beta-RbCrCl3 (C2/m), (100) surface, 18.0 Å film / HISS (remark: not the ground state) / largest spin moment on one atom: 3.633 μB
Ca2CoNiO2 (I-42m) / HISS / largest spin moment on one atom: 1.250 μB
FePd2Ni5 (C2/m) / hybrid DFT (HSE06) / largest spin moment on one atom: 3.388 μB
KCoCl3, slab cut parallel to the (10-10) plane, about 12 Å thick (on the ordered crystal's own axes), with Cs for the outermost K / hybrid DFT (HSE06) / largest spin moment on one atom: 2.667 μB
copper germanate, Cr dopant on a Cu site (Cr_Cu) in a sheet, 1 in 6 / optPBE-vdW (remark: doubtful: differences from other cells or methods may come from unequal k-meshes, smearings or other settings) / largest spin moment on one atom: 2.740 μB
Sc2VPt9 (P4/mmm) / DFT (PBEsol) (remark: doubtful) / largest spin moment on one atom: 0.679 μB
TiMnO4 (P2/c), (001) surface, 9.7 Å film / PBEsol+U (remark: not the ground state) / largest spin moment on one atom: 3.004 μB
VNbO4 (Cmm2) / HISS / largest spin moment on one atom: 1.604 μB
NiV2F12 (P-1), neutral vanadium monovacancy (v_V), 45-atom cell / r2SCAN+rVV10 / largest spin moment on one atom: 2.060 μB
SrAgCrTe3 (P21/m) / PBEsol+U / largest spin moment on one atom: 3.724 μB
KH4F5 (I41/a), Se substituting for F (3-fold site), 1 in 20 / DFT-LDA (remark: doubtful: the result may have an error that comes from the set-up or the analysis) / largest spin moment on one atom: 0.098 μB
MoCr, slab cut parallel to the (110) plane, about 10 Å thick, with Fe for the outermost Cr / WC (remark: doubtful) / largest spin moment on one atom: 0.905 μB
Ta2TiO6 (P42/mnm), (001) surface plane, 4.4 Å film / DFT (PBEsol) / largest spin moment on one atom: 0.000 μB
CuMoO4-III (P-1), (100) surface, 9.3 Å film / DFT (r2SCAN) (remark: not the ground state) / largest spin moment on one atom: 0.596 μB
Cs2VBr6 (Fm-3m) / hybrid DFT (HSE06) / largest spin moment on one atom: 1.105 μB
Cs4CrTe4 (I-42m), (110) surface plane, 15.9 Å film / BEEF-vdW / largest spin moment on one atom: 2.389 μB
Rb2VBr6 (Fm-3m) / hybrid DFT (HSE06) / largest spin moment on one atom: 1.094 μB
KLiRhF6 (P312) / DFT-LDA / largest spin moment on one atom: 0.679 μB
HfVF6 (Fm-3m), Nb substituting for V, 1 in 4 / DFT (PBEsol) / largest spin moment on one atom: 2.337 μB
NaMnCl3 (R-3) / DFT (PBEsol) / largest spin moment on one atom: 4.319 μB
CoPt5 (P-62m), (10-10) surface plane, 16.4 Å film / DFT (r2SCAN) / largest spin moment on one atom: 2.377 μB
FeCo5Ni2 (I4/mmm), (100) surface plane, 8.7 Å film / hybrid DFT (HSE06) / largest spin moment on one atom: 3.313 μB
YCuMnTe3 (Cmcm), Fe dopant on a Mn site (Fe_Mn), 1 in 6 / DFT-LDA / largest spin moment on one atom: 4.473 μB
CsNiI3 (P63/mmc), (10-10) surface plane, 20.5 Å film / DFT (r2SCAN) (remark: not the ground state) / largest spin moment on one atom: 1.442 μB
CaFeO2Cl (C2/m), (100) surface, 14.1 Å film / DFT (r2SCAN) (remark: not the ground state) / largest spin moment on one atom: 3.941 μB
MgFeF4 (C2/c), (001) surface plane, 5.3 Å film / DFT (r2SCAN) / largest spin moment on one atom: 3.604 μB
MgMoF6 (C2/m), 2D form, 1 layer / r2SCAN+D3(BJ)+SOC / largest spin moment on one atom: 1.720 μB / largest orbital moment on one atom, in size: 0.085 μB
MnPtSe2S2 (P2/m) / SCAN+rVV10 (remark: not the ground state) / largest spin moment on one atom: 3.220 μB
KMoPO5Cl (P4/nmm) / mBEEF / largest spin moment on one atom: 0.917 μB; vs lab value: KMoPO5Cl (C2/m): ordered moment 0.54 μB (for Mo, 1.5 K, neutron powder diffraction)
Mn2ZrWO8 (Cmmm), (100) surface plane, 9.7 Å film / HISS (remark: not the ground state) / largest spin moment on one atom: 4.319 μB
Zr2MoB6 (P6/mmm), Ti dopant on a Zr site (Ti_Zr), 1 in 12 / DFT (PBEsol) (remark: doubtful) / largest spin moment on one atom: 0.289 μB
Rh6NiAl5 (Cmmm), Sn dopant on an Al site (Sn_Al) (site 1 of 3), 1 in 15 / hybrid DFT (HSE06) / largest spin moment on one atom: 1.408 μB